Computed values

DFT-PBEsol run on tetragonal La2ScAlO6 in I4/m finished: unit-cell parameter a = 5.494 Å, length of lattice vector c = 7.852 Å, mass density = 6.246 g/cm³, nearest-neighbor distance averaged over all atoms = 2.030 Å, distance from scandium to the closest atom in its first coordination shell = 2.042 Å, maximum first-shell bond length around scandium = 2.070 Å
DFT-PBE run on cubic ScNiSb in F-43m, in the unit cell of ScPtSb finished: computed band gap = 0.2 eV [observed: unstrained ScNiSb (F-43m): band gap = 0.38 eV (Arrhenius fit of resistivity)]
WC run on Ti3AlC2 in P63/mmc, +1.5% uniaxial strain along [0001] finished: volume per atom = 13 Å³/atom
GW (G0W0@PBEsol) run on trigonal GaAlAs2 in P3m1, +1.2% equibiaxial strain in (0001) finished: computed band gap = 1.5 eV
DFT-PBEsol run on rhombohedral Si3C in R3m, under an applied pressure of 10 GPa finished: dilatation ΔV/V = -7.341 %
DFT-PBE run on tetragonal Zr3HfO8 in P-4m2, in the unit cell of Zr3TiO8 finished: computed direct gap E_g,dir = 4.297 eV
DFT-PBEsol run on orthorhombic MgZnO2 in Pmn2_1, +1% biaxial strain in (001), no Poisson relaxation finished: minimum optical phonon frequency ω_min at the Γ point (imaginary modes negative) = 77.69 1/cm, ε_∞ (isotropic average) = 3.715, zero-frequency electronic refractive index (directional average) = 1.927
PET-OMat-S (machine-learned potential) run on monoclinic YGa2Al3N6 in Cm finished: bulk modulus B = 160 GPa
DFT-PBE run on orthorhombic Si2As2O in Cmc2_1 finished: isotropic aggregate V_S = 2.866 km s⁻¹, Debye temperature from elastic constants = 339.8 K
r2SCAN+rVV10 run on orthorhombic AgFeO2 in Cmcm, uniaxial strain ε = +3% along [100] finished: maximum site-projected spin moment = 3.917 μ_B
GFN1-xTB (tight binding) run on monoclinic B2NP in Cm (remark: without LO-TO splitting) finished: highest optical phonon frequency at Γ = 1000 1/cm
DFT-PBEsol run on ZrTaSiGe in Pmm2, -1% biaxial strain in the (010) plane finished: unit-cell parameter a = 3.687 Å, length of lattice vector b = 7.717 Å, length of lattice vector c = 4.725 Å, mass density = 9.210 g/cm³, nearest-neighbor distance averaged over all atoms = 2.652 Å, distance from zirconium to the closest atom in its first coordination shell = 2.710 Å
TPSS run on tetragonal Sr2TiRuO6 in P4/mmm, under an applied pressure of 1.5 GPa finished: net magnetic moment μ = 0.1 μB/atom
MACE-MPA-0 (machine-learned potential) run on tetragonal Au2Cu2InBi in I4mm finished: ΔE_f = 0.0 eV per atom
PBE+U run on monoclinic NiSn3O2F10 in C2/m finished: net magnetic moment μ = 0.1 μB/atom
WC run on LaScO3 in P3m1 finished: m_e* = 1.02 m₀
PW91 run on Ga2SeS, sheet finished: computed band gap = 2.0 eV
DFT-PBE run on CoCl2, 2D sheet, in-plane uniaxial ε = +0.5%, ⊥ shortest lattice translation finished: net magnetic moment μ = 1.0 μB/atom
DFT-PBE run on hexagonal Nb3AlC2 in P6_3/mmc finished: volume per atom = 13 Å³/atom
PBE+U run on tetragonal NaMnVF6 in P4_2nm finished: maximum site-projected spin moment = 4.680 μ_B
MACE-MPA-0 (machine-learned potential) run on Cu4TiS4 in I-42m finished: ΔE_f = -0.6 eV per atom
optB88-vdW run on NbMo2 in I4/mmm finished: ΔE_f = -0.1 eV per atom
DFT-PBE run on rhombohedral Hf2Zr3N5 in R-3m, +1.5% equibiaxial strain in (0001) finished: average DOS within approximately ±0.2 eV of the Fermi level = 0.336 states/eV per atom, strain energy per atom = 6.889 meV atom⁻¹, average of the two in-plane principal stresses (tension taken as positive) = 6.316 GPa
HSE06@PBE run on HfZrSe4, 2D sheet finished: E_vac − E_CBM = 4.7 eV